Calculated properties

We ran LDA on ScRhPtZn in F-43m (remark: doubtful) and found that its density of states within about 0.4 eV of the Fermi level is 0.398 states/eV per atom.

We ran HSE06 on the (100) Cd4 Mg1 S3 Te2 surface in I$\bar{4}$m2 (6.5 Å thick film) and found that its theoretical smallest direct gap is 2.032 eV.

We ran PBEsol on $\mathrm{v_{Ga}}^{0}$ (4-fold site) in Ga3 K1 in F222 (periodic cell with 24 atoms) and found that its mean outward shift of the defect site's first shell of neighbours is -0.558 Å and its largest shift of a host atom is 0.561 Å.

When Sn1 Zr2 in I4/mcm is calculated with HISS, the theoretical band gap is 0.00 eV.

When Cu3 Ga2 Y1 in P6$_{3}$/mmc is calculated with r²SCAN, the lattice constant a is 4.096 Å, the lattice constant c is 13.24 Å, the density is 7.232 g/cm³, the mean distance to the nearest neighbour is 2.531 Å and the shortest distance between two atoms is 2.387 Å.

When $\mathrm{Sc_{Cu}}$ in copper metasilicate in Pmma (25% Sc doping) is calculated with r2SCAN+D3(BJ) (remark: not the ground state), the largest spin moment on one atom is 0.668 μB.

When the (10$\bar{1}$0) Mg1 S3 Sr2 surface in P$\bar{3}$m1 (14.0 Å thick film) is calculated with PBEsol+D3(BJ), the theoretical smallest direct gap is 1.721 eV.

We ran HSE06 on the (101) Cu4 Ni2 Sc1 surface in I4/mmm (7.4 Å thick film) and found that its theoretical band gap is 0.00 eV.

When Co substituting for Ir in IrO2 in Pa-3 (1 in 16) is calculated with BLYP, the density of states within about 0.4 eV of the Fermi level is 0.623 states/eV per atom.

We ran HSE06 on $\mathrm{In_{Sn}}$ in Au2 Ba1 S4 Sn1 in C222$_{1}$ (1 in every 4 substituted) and found that its theoretical widest gap near the Fermi level is 1.534 eV and its theoretical gap between filled and empty levels is 0.000 eV.

When $\mathrm{Cl_{Se}}$ in Cu1 S2 Se1 Y4 in P2/m (1 in every 4 substituted) is calculated with r²SCAN, the density of states within about 0.4 eV of the Fermi level is 0.501 states/eV per atom.

When $\mathrm{Cu_{W}}^{0}$ (next to 4 Ag and 8 Al) in Ag2 Al3 Cu1 W2 in P4mm (periodic cell with 32 atoms) is calculated with HSE06, the density of states within about 0.4 eV of the Fermi level is 0.380 states/eV per atom.

When a (001) thin film of Au4 Cu2 Zn3 (~12 Å thick, indexed on the ordered crystal's axes, outermost Au replaced by Cd) is calculated with r²SCAN, the density of states within about 0.2 eV of the Fermi level is 0.313 states/eV per atom.

When Ga1 Zr2 in P6$_{3}$/mmc is calculated with r2SCAN+SOC, the density of states within about 0.4 eV of the Fermi level is 0.878 states/eV per atom.

When $\mathrm{Ge_{Ag}}$ in 3R-silver aluminate (14.3% Ge doping) is calculated with mTASK, the net spin moment of the cell is 0.997 μB and the largest spin moment on one atom is 0.267 μB.

When Mg2 S1 Se4 Zn3 in P1 is calculated with PBEsol, the longitudinal speed of sound in a polycrystal is 4.585 km/s, the transverse speed of sound in a polycrystal is 2.290 km/s and the elastic Debye temperature is 268.4 K.

When L12 TiPt$_{3}$ in Pm$\bar{3}$m is calculated with rev-vdW-DF2, the density of states within about 0.4 eV of the Fermi level is 0.791 states/eV per atom.

When $\mathrm{Sb_{Te}}$ (site 3 of 5) in triclinic iridium ditelluride in P$\bar{1}$ (1 in every 30 substituted) is calculated with r²SCAN, the lattice constant a is 3.989 Å, the lattice constant b is 6.816 Å, the lattice constant c is 14.61 Å, the mean distance from the doped site to its 3 nearest neighbours is 2.658 Å and the change in volume per atom is -0.301 %.

We ran HSE06 on baddeleyite-type titanium dioxide and found that its theoretical widest gap near the Fermi level is 3.929 eV and its theoretical gap between filled and empty levels is 3.929 eV. In the lab, TiO2 (phase not stated) shows a band gap of 3.2 eV (pure).

When Pt1 Ti4 Zn1 in P4/mmm is calculated with r²SCAN, the theoretical band gap is 0.00 eV.

We ran GW (G0W0 from r2SCAN) on alpha-boron and found that its theoretical widest gap near the Fermi level is 2.076 eV and its theoretical gap between filled and empty levels is 2.076 eV. Measurements on B (β-rhombohedral, R-3m) find a band gap of 1.56 eV (from band scheme based on experiment).

We ran PBEsol on a neutral Au vacancy (10-fold site) in Au7GaSn2Sb2 in I4/mmm (24-atom cell) and found that its density of states within about 0.4 eV of the Fermi level is 0.438 states/eV per atom.

We ran BEEF-vdW on $\mathrm{Sn_{Hf}}$ (10-fold site) in Hf3 Te2 in I4/mmm (1 in every 15 substituted) and found that its substitution energy is 1.05 eV.

We ran HSE06 on a (11$\bar{2}$0) thin film of Ga1 Ge1 Mg4 Pt2 (ca. 11 Å thick, in the ordered crystal's own setting) and found that its work function is 4.26 eV.

We ran HSE06 on O7 Sn2 Sr3 in Cmcm and found that its lattice constant a is 20.48 Å, its lattice constant b is 5.792 Å and its lattice constant c is 5.719 Å. Experiment gives it a = 20.688, b = 5.736, c = 5.71 Å (diffraction, on the paper's own axes).

We ran r2SCAN+rVV10 on In1 N3 Sc2 in C2/c and found that its theoretical smallest direct gap is 1.895 eV.

We ran MACE-MPA-0 (machine-learned potential) on Cd2 Hg1 S2 Se1 in Cmc2$_{1}$ and found that its volume is 27.8 Å³/atom.

We ran PBEsol on the (010) C5 Ta4 Ti1 surface in Immm (8.8 Å thick film) and found that its surface energy is 1.83 J/m2.

We ran r²SCAN on $\mathrm{As_{Te}}$ in H1 K2 Rb1 Te1 in P4/mmm (1 in every 8 substituted) and found that its lattice constant a is 5.394 Å, its lattice constant c is 5.536 Å, its mean distance from the doped site to its 12 nearest neighbours is 3.831 Å and its change in volume per atom is 0.126 %.

When $\mathrm{Be_{Zn}}^{0}$ (site 2 of 3) in Be2 Se5 Zn3 in R3m (relative to the pure elements, supercell of 40 atoms) is calculated with MACE-MPA-0 (machine-learned potential), the defect formation energy is -0.17 eV.

We ran HSE06 on Ca2SiGeO6 in Fm-3m and found that its bulk modulus is 224 GPa.

When $\mathrm{Nb_{i}}^{0}$ in Nb10 Sn7 in P$\bar{3}$1m (periodic cell with 34 atoms) is calculated with HSE06, the density of states within about 0.4 eV of the Fermi level is 0.472 states/eV per atom.